{"compound": "Ta₃Nb₂VN₆", "space_group": "P-6", "method": "RPBE", "density of states within about 0.4 eV of the Fermi level [states/eV per atom]": 0.168}
{"compound": "Mn₁₀Ga₃As₃", "space_group": "P-62m", "method": "PBE", "lattice constant a [Å]": 7.153, "lattice constant c [Å]": 4.985}
{"compound": "Mg₂Zn₃O₅", "space_group": "Imm2", "system": "(001)-plane biaxial strain: -0.5%", "method": "LDA", "electron effective mass [electron masses]": 0.25}
{"compound": "rutile-type ZrO₂", "measured": "ZrO2 (P21/c): volume 11.74 Å³/atom (diffraction)", "method": "r2SCAN", "volume [Å³ per atom]": 12.9}
{"compound": "ZrV₄N₅", "space_group": "R-3m", "method": "GFN1-xTB (tight binding)", "remark": "doubtful: it relaxed to a cell whose proportions differ from the given one's by over 8%; without LO-TO splitting", "highest zone-center phonon [cm⁻¹]": 512}
{"compound": "PdNb2S3Se3", "system": "sheet, +2.4% biaxial strain in its plane", "method": "PBEsol", "density of states within about 0.2 eV of the Fermi level [states/eV per atom]": 0.160, "energy relative to the unstrained cell [meV/atom]": 10.72, "mean in-plane stress, positive in tension [N/m]": 2.268}
{"compound": "GeSi₃", "space_group": "Fmm2", "method": "PBE", "lattice constant a [Å]": 3.913, "lattice constant b [Å]": 9.532, "lattice constant c [Å]": 9.648, "density [g/cm³]": 2.896, "mean distance to the nearest neighbour [Å]": 2.383}
{"compound": "HfPtTe₄", "space_group": "P2/m", "method": "PBE+rVV10L", "calculated band gap [eV]": 0.00}
{"compound": "PtSTe", "space_group": "R3m", "method": "r2SCAN+rVV10", "remark": "without LO-TO splitting", "highest zone-center phonon [cm⁻¹]": 240}
{"compound": "LiNbO3-type TiFeO₃", "system": "cell parameters taken from ScFeO₃", "method": "PBEsol", "mean distance to the nearest neighbour [Å]": 1.909, "mean distance from the Ti site to its 6 nearest neighbours [Å]": 1.973}
{"compound": "PbSnO₂", "system": "sheet, uniaxially strained in-plane by +2%, normal to a shortest lattice vector", "method": "optB88-vdW", "ionization energy [eV]": 4.85}
{"compound": "MnCu₅", "space_group": "P2/m", "system": "+1.5% strain applied along the [001] axis", "method": "MACE-MPA-0 (machine-learned potential)", "volume [Å³ per atom]": 12.5}
{"compound": "GaAl4P5", "space_group": "R3m", "method": "PBEsol", "volume [Å³ per atom]": 20.4}
{"compound": "PbCd4S4Se", "space_group": "I-4m2", "system": "-3% biaxial strain in the (100) plane", "method": "LDA", "electron effective mass [electron masses]": 0.22}
{"compound": "NbSnS4", "space_group": "C2/m", "system": "+2.4% biaxial strain in the (100) plane, other dimensions held", "method": "PBE+D3(BJ)", "mean distance to the nearest neighbour [Å]": 2.504, "shortest distance from S to its first shell of neighbours [Å]": 2.467, "longest distance from S to its first shell of neighbours [Å]": 2.672}
{"compound": "Ba₃SrTe₄", "space_group": "Pm-3m", "system": "+2% strain applied along the [110] axis", "method": "MACE-MPA-0 (machine-learned potential)", "volume [Å³ per atom]": 43.3}